Simulation summary

In experiments on Ag (phase not stated), the work function is 4.3 eV (vacuum work function).
Task: estimate the r2SCAN+D3(BJ) result for the (10-11) surface of 4H-Ag (P63/mmc) (6.6 Å film).
Answer: work function φ 4.42 eV

Q: What does r2SCAN+rVV10 give for TiW2CrN2 (P4mm) (remark: doubtful: it includes the strain energy of another functional's geometry)?
A: The E_f is -0.74 eV per atom.

Task: estimate the DFT (PBEsol) result for a neutral bismuth monovacancy (5-fold site) in a sheet of Bi₂Te₃ (cell size N_atoms = 30).
Answer: E_vac − E_CBM 4.28 eV

Task: estimate the DFT (r2SCAN) result for an arsenic-for-bismuth substitution (site 2 of 2) in Y₃BiO₆ (R3̄, #148) (substitution level 1/4) (remark: doubtful: the cell isn't fully relaxed).
Answer: theoretical widest DOS gap near the Fermi level E_F 3.310 eV and theoretical E_LUMO − E_HOMO 3.310 eV

Experimentally, undoped InGaZnO4 (R-3m) has a band gap of 3.27 eV (powder, optical gap).
Task: estimate the DFT-LDA result for a scandium-for-zinc substitution in InGaZnO₄ (R3m, #160) (substitution level 1/4).
Answer: theoretical widest DOS gap near the Fermi level E_F 1.354 eV and theoretical E_LUMO − E_HOMO 0.000 eV

Q: What does DFT (PBEsol) give for a (110)-oriented surface of ScVFe₂ (P4/mmm, #123) (4.1 Å thick layer) (remark: doubtful)?
A: The work function φ is 3.90 eV.

Q: What does DFT (r2SCAN) give for a neutral sulfur-on-silver antisite defect in YAgS₂ (P3m1, #156) (36-atom supercell, elemental reference states) (remark: doubtful: a label or description may not fit the structure that was computed)?
A: The formation enthalpy is 1.78 eV.

Task: estimate the hybrid DFT (HSE06) result for a (010)-oriented surface of HgGeSe (P2₁/m, #11) (7.9 Å thick layer).
Answer: E_vac − E_CBM 3.79 eV

Q: What does DFT (r2SCAN) give for a neutral selenium-on-gallium antisite defect in Y₄GaTeSe₂ (P2/m, #10) (cell size N_atoms = 32)?
A: The density of electronic states g(E) within roughly 0.4 eV on either side of the Fermi level is 0.349 states/eV per atom.

Task: estimate the hybrid DFT (HSE06) result for the (10-10) surface of IrRhPd (P-3m1) (9.4 Å film) (remark: doubtful: it includes the strain energy of another functional's geometry).
Answer: surface energy 2.32 J m-2

Task: estimate the vdW-DF3-opt1 result for Ta3Ag2 (Fmmm).
Answer: theoretical energy gap 0.00 eV

Task: estimate the DFT (r2SCAN) result for a copper-for-titanium substitution (6-fold site) in Ti₄AlN₃ MAX phase (4.17% Cu substitution).
Answer: lattice parameter along the a axis 2.985 Å, c-axis length 23.38 Å, average of the 6 shortest interatomic distances from the doping site 2.188 Å and atomic volume change ΔΩ/Ω_0 0.231 %